First-principles data

| Crystal | Space group | Case | Theory | Remark | Result | experiment |
|---|---|---|---|---|---|---|
| Ni2MnRhSe8 | C2/m | P = 4 GPa | vdW-DF2 | not the ground state | electronic density of states near the Fermi level (within about 0.4 eV) 0.457 states/eV per atom; spin polarization near the Fermi level -15.94 %; highest spin magnetic moment among all atomic sites 2.557 μB | - |
| MnK2S2 | Ibam | +0.75% [100] uniaxial strain | DFT (r2SCAN) | - | volume 27.3 A^3/atom | unstrained MnK2S2 (Ibam): volume = 27.06 Å³/atom (diffraction) |
| AuAgPt6 | P4/mmm | (001)-plane biaxial strain: -3% | WC | - | electronic density of states near the Fermi level (within about 0.2 eV) 0.984 states/eV per atom | - |
| Mo2As2P | Imm2 | Imm2 configuration, 10% heteroatomic pairs | hybrid DFT (HSE06) | doubtful: it includes the strain energy of another functional's geometry | enthalpy of formation -0.34 eV atom⁻¹ | - |
| ordered VMn2Ge0.5Si0.5 | P4/mmm | - | DFT-PBEsol | - | enthalpy of formation -0.35 eV atom⁻¹ | - |
| ZrMnCu2S4 | Fmm2 | - | DFT (r2SCAN) | - | transverse wave speed c_T in a polycrystalline solid 2.015 km/s; Debye characteristic temperature from elastic data 248.8 K | - |
| Cu4LiNi7 | Pmm2 | - | PBEsol+DMFT | - | largest screened d-shell local moment in the paramagnetic phase 0.273 μB; highest instantaneous on-site magnetic moment of the d electrons 1.013 μB; mass enhancement factor 2.053 | - |
| Co6Mn | C2/m | - | MEAM (force field) | - | bulk modulus 191 GPa | - |